Simulation summary

Calculations on the (11-20) surface of Rb2LiRhH6 in P-3m1 (11.8 Å film) with hybrid DFT (HSE06) yield a theoretical smallest direct gap of 3.836 eV.
With mBEEF, we obtain for Zr3GeN in Cmcm a density of states within about 0.4 eV of the Fermi level of 0.444 states/eV per atom.
With rev-vdW-DF2, we obtain for the point defect V_Ge^0 (site 1 of 4) in RhNi3Ge4 in Pm (32 atoms per supercell, pure elements as reference) (remark: doubtful: it includes the strain energy of another functional's geometry) a defect formation energy of 2.43 eV.
Calculations on the (100) surface of BaPtNiAl5 in Imm2 (10.3 Å film) with DFT (PBEsol) yield a surface energy of 1.36 J/m2.
Calculations on a sheet of CaThI6 in C2/m (2 layers) with HISS+SOC yield a theoretical smallest direct gap of 3.801 eV.
With hybrid DFT (HSE06), we obtain for ordered MgS0.25Te0.75 in Pmm2 a theoretical widest gap near the Fermi level of 2.641 eV and a theoretical gap between filled and empty levels of 2.641 eV.
With DFT (r2SCAN), we obtain for L10 FePt in P4/mmm a density of states within about 0.4 eV of the Fermi level of 0.617 states/eV per atom, a spin polarisation near the Fermi level of -54.79 % and a largest spin moment on one atom of 3.234 μB. As measured, it has an ordered moment of 2.8 μB (for Fe, by neutron diffraction, on a bulk sample).
Calculations on the point defect V_Ge^0 (3-fold site) in Ca3Pt2Rh2Ge4 in Immm (33-atom supercell) with r²SCAN+SOC yield a density of states within about 0.4 eV of the Fermi level of 0.386 states/eV per atom.
Calculations on HfTi2Ga2 in P4/mbm with PBEsol+DMFT yield a theoretical band gap of 0.00 eV.
With PBEsol+D3(BJ), we obtain for a neutral Zn vacancy (4-fold site) in MgLa2Zn3Al4 in P-4m2 (30-atom cell) a density of states within about 0.4 eV of the Fermi level of 0.432 states/eV per atom.
With RS-DDH, we obtain for the point defect O_i^0 in Y2CN2O2 in P63/mmc (42-atom supercell) a theoretical widest gap near the Fermi level of 5.486 eV and a theoretical gap between filled and empty levels of 5.486 eV.
Calculations on the point defect Si_Ge^0 (next to 2 Ge and 2 Si) in ordered Ge2.5Si4.5C in Pm (32 atoms per supercell, pure elements as reference) with DFT (r2SCAN) yield a defect formation energy of -0.13 eV.
Calculations on the point defect Re_Mn (site 1 of 2) in Ti4Mn3Rh in Pmmm (substituted fraction x = 1/12) with DFT (PBEsol) yield a density of states within about 0.4 eV of the Fermi level of 0.858 states/eV per atom, a spin polarisation near the Fermi level of -22.57 %, a net spin moment of the cell of 3.331 μB and a largest spin moment on one atom of 0.541 μB.
With DFT (PBEsol), we obtain for FrAg2CuTe2 in C2/m a volume of 36.7 Å³/atom.
With DFT (r2SCAN), we obtain for Pt substituting for Au in NiAu2 in I4/mmm (1 in 18) (remark: doubtful) a spin polarisation near the Fermi level of -25.41 % and a net spin moment of the cell of 3.044 μB.
Calculations on Pt8Ge (001) in I4/mmm (7.9 Å thick film) with DFT (PBEsol) yield a density of states within about 0.2 eV of the Fermi level of 1.014 states/eV per atom.